layered LiRhO2: calculated and measured properties

### Lattice constant c
| source | value | notes |
|---|---|---|
| DFT-PBEsol | 13.9 Å | calculated |
| DFT-HSE06 | 14.15 Å | calculated |
| DFT-r2SCAN | 14.05 Å | calculated |
| DFT-PBE | 14.15 Å | calculated |
| experiment | 14.2 Å | powder |
| experiment | 14.3 Å | CsCl2I type |

### Lattice constant a
| source | value | notes |
|---|---|---|
| DFT-PBEsol | 3.047 Å | calculated |
| DFT-HSE06 | 3.021 Å | calculated |
| DFT-r2SCAN | 3.04 Å | calculated |
| DFT-PBE | 3.079 Å | calculated |
| experiment | 3.02 Å | CsCl2I type |